{"formula": "Sr3NBi", "sg": "Pm-3m", "xc": "evGW0@r2SCAN", "theoretical width of the largest electronic gap close to EF [eV]": 0.370, "theoretical energy gap between occupied and unoccupied states [eV]": 0.370, "experiment": "band gap 0.89 eV (powder, diffuse reflectance)"}
{"formula": "Ga₂TeS", "case": "neutral missing S atom (v_S) in a sheet, calculated in a cell of 48 atoms", "xc": "HISS", "theoretical width of the largest electronic gap close to EF [eV]": 1.371, "theoretical energy gap between occupied and unoccupied states [eV]": 1.371}
{"formula": "thortveitite-type yttrium pyrosilicate", "case": "substitutional W on the Y site (W_Y), 1 out of 6", "xc": "DFT-HSE06", "theoretical width of the largest electronic gap close to EF [eV]": 3.364, "theoretical energy gap between occupied and unoccupied states [eV]": 2.987, "M_tot per cell [μ_B]": 3}
{"formula": "Mg2Hg3Zn2Te7", "sg": "P1", "case": "Ga substituting for Zn (site 1 of 2), 1 in 4", "xc": "DFT-HSE06", "theoretical width of the largest electronic gap close to EF [eV]": 0.897, "theoretical energy gap between occupied and unoccupied states [eV]": 0.000}
{"formula": "In₄GaP₄As", "sg": "I4̄m2", "case": "neutral missing In atom (v_In) (next to 2 As and 2 P), calculated in a cell of 30 atoms", "xc": "DFT-HSE06", "theoretical width of the largest electronic gap close to EF [eV]": 0.725, "theoretical energy gap between occupied and unoccupied states [eV]": 0.000}
{"formula": "BaSr₂MgSi₂O₈", "sg": "P3̄m1", "xc": "DSH", "theoretical width of the largest electronic gap close to EF [eV]": 8.506, "theoretical energy gap between occupied and unoccupied states [eV]": 8.506}
{"formula": "thortveitite-type indium disilicate", "case": "substitutional Nb on the Si site (Nb_Si), 12.5% Nb-doped", "xc": "DFT-HSE06", "theoretical width of the largest electronic gap close to EF [eV]": 4.305, "theoretical energy gap between occupied and unoccupied states [eV]": 0.000}
{"formula": "MgPtO₃", "sg": "R3c", "case": "substitutional In on the Mg site (In_Mg), 1 out of 8", "xc": "DD-RSH-CAM", "theoretical width of the largest electronic gap close to EF [eV]": 2.563, "theoretical energy gap between occupied and unoccupied states [eV]": 0.000}
{"formula": "Fr₂CoF₆", "sg": "Fm3̄m", "case": "substitutional Cs on the Fr site (Cs_Fr), 25% Cs-doped", "xc": "DFT-HSE06", "remark": "doubtful: the run may have ended in a false, metastable or unconverged electronic or spin state", "theoretical width of the largest electronic gap close to EF [eV]": 3.304, "theoretical energy gap between occupied and unoccupied states [eV]": 3.304, "M_tot per cell [μ_B]": 2, "max. atomic spin moment ms [μ_B]": 1.145}
{"formula": "HP2-silicon disulfide", "sg": "P2₁/c", "case": "substitutional Bi on the Si site (Bi_Si) (site 1 of 3), 1 out of 12", "xc": "optB88-vdW", "theoretical width of the largest electronic gap close to EF [eV]": 1.781, "theoretical energy gap between occupied and unoccupied states [eV]": 0.000}
{"formula": "CsBiSTe", "sg": "R3m", "case": "neutral missing Te atom (v_Te), calculated in a cell of 28 atoms", "xc": "r2SCAN0", "theoretical width of the largest electronic gap close to EF [eV]": 2.584, "theoretical energy gap between occupied and unoccupied states [eV]": 2.584}
{"formula": "Bi₄V₂O₁₁", "sg": "P1̄", "case": "substitutional Mg on the Bi site (Mg_Bi) (site 2 of 2), 1 out of 8", "xc": "DD-RSH-CAM", "theoretical width of the largest electronic gap close to EF [eV]": 2.120, "theoretical energy gap between occupied and unoccupied states [eV]": 1.889, "M_tot per cell [μ_B]": 1, "max. atomic spin moment ms [μ_B]": 0.200}
{"formula": "BaAgAuSnSe4", "sg": "C2", "case": "neutral Sn vacancy, 32-atom cell", "xc": "DD-r2SCANH", "theoretical width of the largest electronic gap close to EF [eV]": 0.634, "M_tot per cell [μ_B]": 2, "max. atomic spin moment ms [μ_B]": 0.281}
{"formula": "CdZnTe2", "sg": "Cm", "case": "In substituting for Zn (site 3 of 4), 1 in 12", "xc": "DFT-HSE06", "remark": "doubtful: the cell, or its vacuum, may be too small for this result", "theoretical width of the largest electronic gap close to EF [eV]": 1.130}
{"formula": "BaSr₃S₄", "sg": "P4/mmm", "xc": "RS-DDH", "theoretical width of the largest electronic gap close to EF [eV]": 3.889, "theoretical energy gap between occupied and unoccupied states [eV]": 3.889}
{"formula": "GaAl5PAs5", "sg": "Pmm2", "case": "neutral As vacancy (site 3 of 5), 24-atom cell", "xc": "DFT-r2SCAN", "theoretical width of the largest electronic gap close to EF [eV]": 0.781, "theoretical energy gap between occupied and unoccupied states [eV]": 0.000}